Simulation summary

PBE+D3(BJ) run on trigonal Cd2S3SeZn2 (P3m1, no. 156), uniaxial strain ∥ [1-100]: +3.6%, transverse dimensions constant finished: CBM effective mass = 0.13 m_e
optB88-vdW run on tetragonal CNTi4 (I-4m2, no. 119), biaxially strained by +0.5% in the (001) plane finished: density of states N(E) averaged over approximately E_F ± 0.2 eV = 0.550 states/eV per atom
PET-OMat-S (machine-learned potential) run on tetragonal AlCeSn (I4_1md, no. 109), (001) biaxial strain, ε_∥ = -2.4%, ε_⊥ = 0 finished: E_strained − E_unstrained = 11.47 meV/atom, mean in-plane normal stress in the tension-positive convention = -3.188 GPa
r²SCAN run on beta-tin finished: mean atomic volume = 27.5 Å^3/atom; vs experiment: volume 27.06 Å³/atom (298 K, diffraction)
DFT-LDA run on monoclinic Br3Hf2I3 (Pm, no. 6) (remark: doubtful: it includes the strain energy of another functional's geometry) finished: formation energy per atom = -1.46 eV/atom
GGA-PBE run on orthorhombic B4Ni8Zn5 (Cmmm, no. 65) finished: magnetization M = 0.00 μ_B/atom
MACE-MPA-0 (machine-learned potential) run on rhombohedral NaO3Pd2 (R-3m, no. 166) finished: formation energy per atom = -0.89 eV/atom
PBE+D3(BJ) run on wurtzite InSb (P63mc) finished: mean atomic volume = 35.5 Å^3/atom; vs experiment: InSb (F-43m): volume 33.98 Å³/atom (diffraction)
TPSS run on cubic HfO6Sr2Zr (Fm-3m, no. 225), under 5 GPa pressure finished: mean atomic volume = 13.8 Å^3/atom
GGA-PBE run on double perovskite Ba2LiO6Re (Fm-3m, no. 225) finished: density = 6.780 g cm⁻³, average nearest-neighbor distance = 2.131 Å, lattice parameter along the a axis = 8.205 Å; vs experiment: a = 8.118 Å (cubic ordered perovskite)
PBE+SOC run on orthorhombic AsBrCaMg (Pmm2, no. 25) finished: formation energy per atom = -1.11 eV/atom
revPBE run on body-centered tetragonal indium finished: mean atomic volume = 28.0 Å^3/atom; vs experiment: volume 26.14 Å³/atom (diffraction)
PET-OMat-S (machine-learned potential) run on HfTaSi2 (P4/mmm) finished: mean atomic volume = 18.0 Å^3/atom
GGA-PBEsol run on monoclinic AlGaO3 (Cm, no. 8) finished: calculated minimum direct band gap = 3.005 eV; vs experiment: AlGaO3 (alloy, R-3c): band gap 6.45 eV (film, XPS energy-loss onset)
GGA-PBE run on orthorhombic BReTa (Fmmm, no. 69) finished: mean atomic volume = 12.6 Å^3/atom
GGA-PBEsol run on tetragonal CSi3 (P-4m2, no. 115), under +1.5% shear between [100] and [001] finished: average nearest-neighbor distance = 2.046 Å, minimum distance from Si to its nearest neighbors = 1.972 Å, first-shell Si bond distance (max.) = 2.280 Å